Calculated properties

Calculations on WO2 [No. 61] with PBEsol yield a reflectance at 589 nm of 29.80 %, a refractive index at 589 nm of 2.777, an extinction coefficient at 589 nm of 1.248, a refractive index at 193 nm of 1.756 and an extinction coefficient at 193 nm of 0.945.

Calculations on Sr4AgCu3 [Pmm2] with PBEsol yield a density of states within about 0.2 eV of the Fermi level of 0.552 states/eV per atom.

With MACE-MPA-0 (machine-learned potential), we obtain for AgCuSb2N4 [No. 82] an elastic constant C44 of 16.68 GPa, a Poisson's ratio (Hill average) of 0.436, a longitudinal speed of sound in a polycrystal of 4.316 km/s, a transverse speed of sound in a polycrystal of 1.457 km/s and an elastic Debye temperature of 200.9 K.

Calculations on Ta5W4Mo [P4/mmm] with r2SCAN yield a formation energy of -0.12 eV/atom.

Calculations on WV2HfO10 [No. 75] (at 5 GPa) with PBEsol yield an onset of strong absorption (10 per μm) of 3.144 eV, a reflectance at 589 nm of 21.06 %, a refractive index at 589 nm of 2.689, an extinction coefficient at 589 nm of 0.134, a refractive index at 193 nm of 1.802 and an extinction coefficient at 193 nm of 1.262.

Calculations on Co2Ni3 [No. 15] with MEAM (force field) yield a bulk modulus of 201 GPa.

Calculations on Sn6Cu3Ag2Fe [No. 156] with rSCAN (remark: doubtful: it includes the strain energy of another functional's geometry) yield a formation energy of 0.10 eV/atom.

With r2SCAN, we obtain for Al2Tl4MgCa2 [No. 2] a density of states within about 0.4 eV of the Fermi level of 0.381 states/eV per atom.

With r2SCAN, we obtain for Sr2Ca2Bi2Se [I4/mmm] an onset of strong absorption (10 per μm) of 1.641 eV, a reflectance at 589 nm of 36.65 %, a refractive index at 589 nm of 3.752, an extinction coefficient at 589 nm of 1.052, a refractive index at 193 nm of 0.926 and an extinction coefficient at 193 nm of 1.449.

With EAM (force field), we obtain for AlCu [No. 63] (remark: doubtful: it relaxed to a cell whose proportions differ from the given one's by over 8%) a volume of 12.7 Å³/atom. Experimentally, AlCu (C2/m) has a volume of 14.03 Å³/atom (diffraction).

With rVV10, we obtain for C52H46O4 [No. 2] (at 3 GPa) a volume of 8.0 Å³/atom. Experiment gives C52H46O4 (P-1) at ambient pressure a volume of 9.51 Å³/atom (100 K, diffraction).

With r2SCAN, we obtain for BiTe [No. 225] a mean Fermi velocity of 11.98 10⁵ m/s.

Calculations on Zr2HfN2 [No. 71] with r2SCAN yield a density of 8.966 g/cm³, a mean distance to the nearest neighbour of 2.256 Å, a lattice constant a of 3.239 Å, a lattice constant b of 4.532 Å, a lattice constant c of 9.813 Å and a mean distance from the Zr site to its 4 nearest neighbours of 2.270 Å.

Calculations on Zn6S2SeTe3 [No. 156] with PET-OMat-S (machine-learned potential) yield an elastic constant C44 of 20.32 GPa, a Poisson's ratio (Hill average) of 0.294, a longitudinal speed of sound in a polycrystal of 4.027 km/s, a transverse speed of sound in a polycrystal of 2.174 km/s and an elastic Debye temperature of 245.8 K.

With HSE06+D3, we obtain for C2H8N2 [P21/c] a shortest distance from C to its first shell of neighbours of 1.094 Å and a longest distance from C to its first shell of neighbours of 1.095 Å.

With r2SCAN+D3(BJ)-ATM, we obtain for Ba2Si3O8 [No. 4] (+1.5% biaxial strain in the (001) plane, other dimensions held) an energy relative to the unstrained cell of 3.016 meV/atom and a mean in-plane stress, positive in tension of 1.983 GPa.

Calculations on Al3RhMg2 [No. 166] (at 15 GPa) with PBEsol yield a calculated band gap of 0.00 eV.

Calculations on Hf3PtCu2Zn3 [P-62m] with TM yield a density of states within about 0.2 eV of the Fermi level of 0.793 states/eV per atom.

Calculations on Zr3Co3Zn2Hg [Amm2] (-3% biaxial strain in the (001) plane) with SevenNet-l3i5 (machine-learned potential) yield a volume of 16.0 Å³/atom.

Calculations on IrTiSi [No. 62] (+1% uniaxial strain along [001]) with PET-OMAD-S (machine-learned potential) yield a volume of 14.3 Å³/atom.

With LDA, we obtain for In4As3Sb [P-4m2] a calculated band gap of 0.00 eV.

Calculations on CO2 [No. 136] (at 4 GPa) with PBEsol+D3(BJ) yield a calculated band gap of 6.55 eV.

Calculations on ScInAl2N4 [Cmmm] (at 1.5 GPa) with DD-r2SCANH yield a calculated band gap of 3.62 eV.

With PBEsol, we obtain for rutile SnO2 [P42/mnm] a volume of 12.2 Å³/atom. Measurements on it find a volume of 11.91 Å³/atom (diffraction).

With LDA, we obtain for ScAu6Zn [P4/mmm] (on the lattice of TiAu6Zn) a density of states within about 0.2 eV of the Fermi level of 0.555 states/eV per atom.

With LDA, we obtain for Co2NbTi3 [No. 123] a volume of 13.6 Å³/atom.

Calculations on C2N2Se3 [No. 62] with LDA yield a volume of 19.1 Å³/atom. Experimentally, it has a volume of 21.32 Å³/atom (125 K, diffraction).

With HSE06, we obtain for NiPt2Zr3Ge3 [No. 156] (+1% biaxial strain in the (11-20) plane) a volume of 18.7 Å³/atom.

Calculations on Zn6Au2PdTa3 [No. 65] with PBEsol yield a calculated band gap of 0.00 eV.

With GW (G₀W₀@r2SCAN), we obtain for Sn5S2Se2Te [No. 160] (+1.6% biaxial strain in the (10-10) plane) a calculated smallest direct gap of 0.270 eV.

With LDA, we obtain for SnInAg [No. 160] a density of states within about 0.2 eV of the Fermi level of 0.445 states/eV per atom and a mean Fermi velocity of 10.14 10⁵ m/s.

With r2SCAN, we obtain for tetragonal zircon VBiO4 a hole mass (harmonic mean over directions) of 0.770 m_e, a shear modulus (Hill average) of 37.71 GPa, a Young's modulus (Hill average) of 102.8 GPa, an elastic constant C11 of 208.8 GPa and an elastic constant C12 of 46.97 GPa.